alpha-ZrNBr was studied in HSE06@PBE, where its computed band gap equals 3.11 eV. The (11-20) surface of CdZnSe2 [P3m1] (6.2 Å film) was studied in HSE06@PBE, where its computed band gap equals 2.77 eV. As measured, bulk CdZnSe2 (alloy, F-43m) has a band gap of 2.1 eV (experimental value quoted from Adachi's 2009 compilation). Within GLLB-SC, the (11-20) surface of CdZnTe2 [P3m1] (4.4 Å film) is found to have a computed band gap of 4.08 eV. The (11-20) surface plane of Ga2AsSb [P3m1, No. 156] (8.3 Å film) was studied in r2SCAN+rVV10, where its computed band gap equals 1.30 eV. In experiments on bulk GaAs0.5Sb0.5 (alloy, F-43m), the band gap is 0.81 eV. Within LDA, the (11-20) surface of hcp Ag [P63/mmc] (8.8 Å film) is found to have a computed band gap of 0.00 eV. Experiment gives bulk Ag (Fm-3m) a band gap of 0 eV (a metal, no gap). Within r2SCAN0, Na2TaNbO6 [P4/m] is found to have a computed band gap of 4.36 eV. A sheet of BiSbSeTe2 [C2/m] (2 layers) was studied in PBE0@PBE, where its computed band gap equals 1.16 eV. A (001) film of TaAl12 (about 8 Å thick, with In for the outermost Al) was studied in r²SCAN, where its computed band gap equals 0.00 eV.